| Crystal | Symmetry | System | experimental value | Method | Remark | Result |
|---|---|---|---|---|---|---|
| molybdenum(VI) oxide-II | No. 11 | N-on-O substitution (site 2 of 3), on 1 of 24 sublattice sites | undoped MoO3 (orthorhombic alpha-MoO3, Pnma): band gap = 3.2 eV | rev-vdW-DF2 | doubtful | calculated widest gap near the Fermi level 0.828 eV |
| ThSc3As4 | No. 221 | neutral Sc on the Th site, 32-atom host supercell | - | r2SCAN | - | mean outward shift of the defect site's first shell of neighbours -0.097 Å; largest shift of a host atom 0.097 Å |